Simulation summary

Q: What does N12 give for ZrHfZn intermetallic (I4mm, #107)?
A: The mean atomic volume is 19.6 Å3/atom.

Task: estimate the DFT (PBEsol) result for TaNb3P4 (Cm).
Answer: mean atomic volume 15.5 Å3/atom

Task: estimate the PET-MAD-S 1.6 (machine-learned potential) result for Ru3CuSi2 (P4/mmm).
Answer: mean atomic volume 12.5 Å3/atom

Task: estimate the r²SCAN+D3(BJ) result for BiCsSeTe (R3m, #160).
Answer: mean atomic volume 36.9 Å3/atom

Q: What does r²SCAN+rVV10 give for ZnBiI (Cmcm)?
A: The mean atomic volume is 35.6 Å3/atom.

Task: estimate the DFT (PBEsol) result for La₆Zn₄AlGa intermetallic (I4/mmm, #139).
Answer: mean atomic volume 25.4 Å3/atom

Task: estimate the SCAN+rVV10 result for TiS₂ (titanium disulfide) (Cm, #8).
Answer: mean atomic volume 19.3 Å3/atom
Experimentally, TiS2 (C2/m) has a volume of 39.12 Å³/atom (diffraction).

Q: What does PET-OMat-S (machine-learned potential) give for Al₂GeN₄Zn (I4̄2m, #121)?
A: The mean atomic volume is 11.2 Å3/atom.

Q: What does r2SCAN meta-GGA give for Cs₃RbAg₂Bi₂ intermetallic (Pm, #6)?
A: The mean atomic volume is 43.4 Å3/atom.

Task: estimate the r2SCAN meta-GGA result for BaAl₂PtAu intermetallic (I4mm, #107).
Answer: mean atomic volume 22.5 Å3/atom

Task: estimate the r2SCAN meta-GGA result for Br₄Cl₂Rb₂Zr (C2/m, #12).
Answer: mean atomic volume 32.8 Å3/atom

Task: estimate the DFT (PBEsol) result for B₂Ga₂InP₅ (R3m, #160) (at 1.5 gigapascals).
Answer: mean atomic volume 17.2 Å3/atom

Q: What does HSE06 hybrid DFT give for Ga2Al2AsSb3 (P3m1)?
A: The mean atomic volume is 27.7 Å3/atom.

Q: What does HSE06 hybrid DFT give for HMgN (Ama2, #40)?
A: The mean atomic volume is 9.5 Å3/atom.
In the lab, HMgN (P6/m) shows a volume of 11.87 Å³/atom (300 K, diffraction).

Q: What does SevenNet-0 (machine-learned potential) give for WMoSn intermetallic (I4/mmm, #139) (at 4.5 gigapascals)?
A: The mean atomic volume is 18.8 Å3/atom.

Q: What does r2SCAN meta-GGA give for PSc₄Te₄ (C2/m, #12)?
A: The mean atomic volume is 26.0 Å3/atom.